First-principles data

| Crystal | Space group | Case | Method | Remark | Result | measured |
|---|---|---|---|---|---|---|
| Zr2Ni2GaSb | I-42d | - | SevenNet-l3i5 (machine-learned potential) | - | formation energy -0.68 eV/atom | - |
| CrAu12Ag3 | P4/mmm | neutral vacancy on the Ag sublattice (site 2 of 2), 32-atom cell | DFT-PBEsol | - | D(E) averaged from about 0.4 eV below to about 0.4 eV above EF 0.384 states/eV per atom; near-EF spin polarization 13.52 %; net spin magnetic moment per cell 8.593 μB; maximum atom-resolved spin moment 3.768 μB | - |
| Sc5Si2Te | Fmmm | P substituting for Te, 1 in 4 | DFT-PBEsol | - | ΔE_sub -0.28 eV | - |
| ZnGaAlS4 | I-4 | Cd substituting for Zn, 1 in 5 | hybrid DFT (HSE06) | - | calculated maximum bandgap in the neighbourhood of the Fermi energy 3.942 eV; calculated ε(lowest unoccupied) − ε(highest occupied) 3.942 eV | - |
| chalcopyrite CuInS2 | I-42d | Ga substituting for In, 25% Ga | hybrid DFT (HSE06) | - | calculated maximum bandgap in the neighbourhood of the Fermi energy 1.472 eV; calculated ε(lowest unoccupied) − ε(highest occupied) 1.472 eV | undoped CuInS2 (I-42d): band gap = 1.5 eV (optical absorption and thermoreflectance) |
| BaPtO3 | C2/m | - | DFT-PBEsol | doubtful | hole effective mass (harmonic mean over directions) 1.981 m₀ | - |
| MoAl5 | R-3c | As substituting for Al (next to 9 Al and 3 Mo), 1 in 40 | DFT-PBEsol | - | D(E) averaged from about 0.4 eV below to about 0.4 eV above EF 0.289 states/eV per atom | - |
| Ti2Ir2NiCuGa2 | P-4m2 | - | vdW-DF-cx | - | D(E) averaged from about 0.4 eV below to about 0.4 eV above EF 0.726 states/eV per atom | - |
| Nb3Al5 | P4/mmm | - | WC | - | D(E) averaged from about 0.4 eV below to about 0.4 eV above EF 0.454 states/eV per atom | - |
| FeGa2Al6 | - | (10-10) thin film, about 12 Å thick (on the ordered crystal's own axes), with Tl for the outermost Al | DFT-PBEsol | - | average nearest-neighbor distance 2.538 Å; vertical distance between the top and bottom atoms 12.05 Å; minimum distance d_min from a substitution site to any atom in the rest of the slab 3.004 Å | - |
| (101)-oriented CsCo2S2 surface | I4/mmm | 7.1 Å film | DFT-PBEsol | - | magnetization M 0.00 μB/atom | - |
| (110)-oriented TiGeO4 surface | C2/m | 10.5 Å film | hybrid DFT (HSE06) | - | calculated electronic band gap 4.49 eV | - |